Calculated properties

| crystal | space group | functional | remark | result | experiment |
|---|---|---|---|---|---|
| tetragonal Sr2ZnN2(001)/orthorhombic Na3AgO2(001) junction | - | r2SCAN+rVV10 with HSE06 band edges | - | valence-band edge of Sr2ZnN2 above that of Na3AgO2 1.98 eV; conduction-band edge of Sr2ZnN2 above that of Na3AgO2 1.30 eV | - |
| trigonal CaMg2N2(10-11)/cubic ZnSe(110) junction | - | r2SCAN+rVV10 with HSE06 band edges | - | valence-band edge of CaMg2N2 above that of ZnSe 1.22 eV; conduction-band edge of CaMg2N2 above that of ZnSe 2.19 eV | - |
| tetragonal YPO4(100)/InSe(0001) [P63/mmc] junction | - | r2SCAN+rVV10 with HSE06 band edges | - | valence-band edge of YPO4 above that of InSe -3.10 eV; conduction-band edge of YPO4 above that of InSe 3.65 eV | - |
| cubic CsF(100)/cubic Mg3NF3(100) stack | - | r2SCAN+rVV10 | - | work of separation W_sep 1.46 J/m2; closest atomic contact across the interface 1.97 Å; interface dipole -1.58 eV | - |
| Tc4N | P2/m | r²SCAN | - | mass density 10.73 g/cm³; energy above the lowest-energy combination of other phases 90 meV/atom; cohesive energy (E_coh) 6.04 eV per atom; DOS(EF) 0.54 per eV per atom | - |
| Si0.125Ge0.875/Si0.875Ge0.125 on Si0.875Ge0.125(001) | - | HSE06+SOC | - | conduction-band edge of Si0.875Ge0.125 above that of Si0.125Ge0.875 -0.308 eV; valence-band edge of Si0.125Ge0.875 above that of Si0.875Ge0.125 0.784 eV; calculated Eg(Si0.125Ge0.875) 0.594 eV; calculated Eg(Si0.875Ge0.125) 1.07 eV | - |
| cubic SrS(100)/tetragonal ZnSnAs2(110) junction, fit 2 | - | r2SCAN+rVV10 with HSE06 band edges | - | valence-band edge of SrS above that of ZnSnAs2 -1.04 eV; conduction-band edge of SrS above that of ZnSnAs2 1.74 eV | - |
| LaY2BiTa2O12 | P2/c | PBEsol | - | B0 144 GPa | - |
| delafossite CuGaO2 | - | r²SCAN | - | B0 175 GPa | bulk modulus = 202 GPa (delafossite, powder) |
| Fm-3m LiF(100) on R-3m MgCN2(11-20) | - | r2SCAN+rVV10 | - | work of separation W_sep 0.547 J/m2; closest atomic contact across the interface 2.04 Å; interface dipole -0.841 eV | - |
| body-centered tetragonal In(110)/orthorhombic Cs2P3(111) stack | - | r2SCAN+rVV10 | this method failed a lab check: work of separation | work of separation W_sep 0.391 J/m2 | - |
| In0.6875Ga0.3125As/AlAs0.6875Sb0.3125 on In0.625Al0.375As(001) | - | HSE06+SOC | - | conduction-band edge of AlAs0.6875Sb0.3125 above that of In0.6875Ga0.3125As 0.908 eV; valence-band edge of In0.6875Ga0.3125As above that of AlAs0.6875Sb0.3125 0.102 eV; calculated Eg(In0.6875Ga0.3125As) 0.464 eV; calculated Eg(AlAs0.6875Sb0.3125) 1.47 eV | - |
| rock-salt MgO(100)/orthorhombic Al4CO4(010) junction | - | r2SCAN+rVV10 with HSE06 band edges | - | valence-band edge of MgO above that of Al4CO4 0.531 eV; conduction-band edge of MgO above that of Al4CO4 2.01 eV | - |
| (103)-oriented Ta4Ga2N surface | P4/mmm | r²SCAN | - | electron work function 4.69 eV | - |
| Im-3m W(110) on P21/m Pt6Si5(001) | - | r2SCAN+rVV10 | - | work of separation W_sep 4.63 J/m2; closest atomic contact across the interface 2.39 Å; contact potential difference (CPD) -0.176 eV | - |
| cubic AgCl(100)/cubic AgBr(100) stack, fit 2 | - | r2SCAN+rVV10 | - | work of separation W_sep 0.562 J/m2; closest atomic contact across the interface 2.86 Å; interface dipole 0.284 eV | - |